Simulation summary

1. PbO in No. 221: WC mean atomic volume 15.7 Å^3/atom [observed: PbO (P4/nmm): volume 19.67 Å³/atom (182 K, diffraction)]
2. BiCoLa4Sb in No. 38, +3% uniaxial deformation along [100]: MACE-MPA-0 (machine-learned potential) mean atomic volume 30.3 Å^3/atom
3. Ca4Bi3SbO14 in C2/m: PBEsol mean atomic volume 13.8 Å^3/atom
4. NbZrC2 in No. 187, under an applied pressure of 5 GPa: PBEsol mean atomic volume 11.6 Å^3/atom